Calculated properties

## ScPdPtIn (F-43m)
r2SCAN results
G: 41.4 GPa
Young's modulus E: 114 GPa
Poisson ratio: 0.37
crystal density: 11 g/cm3
K: 146 GPa
universal elastic anisotropy (AU): 2.5

## Gd(SO4)Cl (P21/c, No. 14)
r2SCAN results
G: 31.6 GPa
Young's modulus E: 81.9 GPa
Poisson ratio: 0.30
crystal density: 4.68 g/cm3
K: 63.7 GPa
universal elastic anisotropy (AU): 1.1

## Er12Re5C15 (P-62m, No. 189)
r2SCAN results
G: 79.7 GPa
Young's modulus E: 202 GPa
Poisson ratio: 0.27
crystal density: 10.6 g/cm3
K: 145 GPa
universal elastic anisotropy (AU): 0.66

## Ni2AlSi2 (P-3m1, No. 164)
r2SCAN results
G: 63.7 GPa
Young's modulus E: 170 GPa
Poisson ratio: 0.33
crystal density: 5.32 g/cm3
K: 170 GPa
universal elastic anisotropy (AU): 1.1

## CaNi5P2 (Immm, No. 71)
r2SCAN results
G: 73.0 GPa
Young's modulus E: 188 GPa
Poisson ratio: 0.29
crystal density: 6.40 g/cm3
K: 146 GPa
universal elastic anisotropy (AU): 0.53

## CdZnGe2P4 (I-4)
r2SCAN results
G: 46.0 GPa
Young's modulus E: 115 GPa
Poisson ratio: 0.26
crystal density: 4.38 g/cm3
K: 78.7 GPa
universal elastic anisotropy (AU): 0.54

## Nd3MnBi5 (P63/mcm, No. 193)
r²SCAN+rVV10 results
G: 18.5 GPa
Young's modulus E: 50.2 GPa
Poisson ratio: 0.36
crystal density: 9.86 g/cm3
K: 59.5 GPa
universal elastic anisotropy (AU): 0.72

## Mg2Cd3TeS4 (I-4m2, No. 119)
r²SCAN+rVV10 results
G: 16.1 GPa
Young's modulus E: 44.2 GPa
Poisson ratio: 0.37
crystal density: 4.16 g/cm3
K: 56.2 GPa
universal elastic anisotropy (AU): 1.2

## Ge(PO4)F (Pnma, No. 62)
r2SCAN results
G: 67.6 GPa
Young's modulus E: 165 GPa
Poisson ratio: 0.22
crystal density: 4.04 g/cm3
K: 85.6 GPa
universal elastic anisotropy (AU): 1.4

## BaAl2P2 (P21/m, No. 11)
r2SCAN results
G: 34.5 GPa
Young's modulus E: 85.3 GPa
Poisson ratio: 0.24
crystal density: 3.47 g/cm3
K: 53.5 GPa
universal elastic anisotropy (AU): 0.91

## Sr3InBi3 (Pnma)
r²SCAN+rVV10 results
G: 19.7 GPa
Young's modulus E: 49.2 GPa
Poisson ratio: 0.25
crystal density: 6.59 g/cm3
K: 32.4 GPa
universal elastic anisotropy (AU): 0.10

## SrRh(PO4)2 (C2/m, No. 12)
r2SCAN results
G: 43.8 GPa
Young's modulus E: 111 GPa
Poisson ratio: 0.27
crystal density: 4.16 g/cm3
K: 69.6 GPa
universal elastic anisotropy (AU): 0.73

## ZnSnSi2O6 (C2/c)
r2SCAN results
G: 44.1 GPa
Young's modulus E: 112 GPa
Poisson ratio: 0.27
crystal density: 4.20 g/cm3
K: 66.9 GPa
universal elastic anisotropy (AU): 2.0

## Y2AgAu (P4/mmm, No. 123)
r2SCAN results
G: 32.4 GPa
Young's modulus E: 85.9 GPa
Poisson ratio: 0.33
crystal density: 8.56 g/cm3
K: 82.7 GPa
universal elastic anisotropy (AU): 0.03

## ScNiGe (Pnma)
r2SCAN results
G: 68.7 GPa
Young's modulus E: 176 GPa
Poisson ratio: 0.28
crystal density: 6.34 g/cm3
K: 132 GPa
universal elastic anisotropy (AU): 0.22

## zircon-type scandium orthovanadate (I41/amd, No. 141)
r2SCAN results
G: 47.2 GPa
Young's modulus E: 129 GPa
Poisson ratio: 0.37
crystal density: 3.78 g/cm3
K: 164 GPa
universal elastic anisotropy (AU): 1.9
measured: density 3600 kg/m³, or 3.6 g/cm³, bulk modulus 178 GPa (zircon, 300 K, high-pressure powder XRD)

## Ti3Ni2Si3 (Cmcm, No. 63)
r2SCAN results
G: 92.2 GPa
Young's modulus E: 236 GPa
Poisson ratio: 0.28
crystal density: 5.29 g/cm3
K: 176 GPa
universal elastic anisotropy (AU): 0.53

## B20 rhodium monosilicide (P213, No. 198)
r2SCAN results
G: 95.3 GPa
Young's modulus E: 253 GPa
Poisson ratio: 0.33
crystal density: 8.48 g/cm3
K: 246 GPa
universal elastic anisotropy (AU): 0.04
measured: density 8.51 g/cm³ (cubic)

## YScPt4Si2 (Amm2, No. 38)
r2SCAN results
G: 74.4 GPa
Young's modulus E: 196 GPa
Poisson ratio: 0.32
crystal density: 12.1 g/cm3
K: 175 GPa
universal elastic anisotropy (AU): 0.77

## Ti3Ga2Sn (Cmmm)
r2SCAN results
G: 68.4 GPa
Young's modulus E: 170 GPa
Poisson ratio: 0.25
crystal density: 6.65 g/cm3
K: 111 GPa
universal elastic anisotropy (AU): 0.75

## LaAs3 (C2/m, No. 12)
r2SCAN results
G: 34.1 GPa
Young's modulus E: 87.7 GPa
Poisson ratio: 0.29
crystal density: 6.36 g/cm3
K: 67.6 GPa
universal elastic anisotropy (AU): 0.42

## MgPd5Cu2 (I4/mmm, No. 139)
r2SCAN results
G: 46.5 GPa
Young's modulus E: 127 GPa
Poisson ratio: 0.37
crystal density: 9.99 g/cm3
K: 159 GPa
universal elastic anisotropy (AU): 3.7

## NbWCr2 (Fm-3m)
r2SCAN results
G: 92.9 GPa
Young's modulus E: 247 GPa
Poisson ratio: 0.33
crystal density: 11.2 g/cm3
K: 239 GPa
universal elastic anisotropy (AU): 0.86

## MoO2F2 (Cmcm)
r²SCAN+rVV10 results
G: 31.2 GPa
Young's modulus E: 74.5 GPa
Poisson ratio: 0.19
crystal density: 4.37 g/cm3
K: 32.0 GPa
universal elastic anisotropy (AU): 1.2
measured: MoO2F2 (phase not stated): density 3.494 g/cm³ (298 K)